| Compound | Symmetry | Case | Method | Remark | net magnetic moment μ [μ_B/atom] | measured |
|---|---|---|---|---|---|---|
| Eu₂SeTe | #166 | (0001) biaxial strain, ε = -0.8% | DFT-PBE | - | 3.49 | - |
| Sr₂FeCoO₆ | #123 | - | DFT-PBE | - | 0.59 | SrFe0.5Co0.5O3 (alloy, Pm-3m): saturation moment per atom = 0.604 μB |
| Rb₂CoSe₂ | #72 | - | DFT-PBE | not the ground state | 0.60 | - |
| FeNbAs₂Cl₂ | #187 | (0001) biaxial strain, ε = +2% | PBE+D3(BJ) | - | 0.07 | - |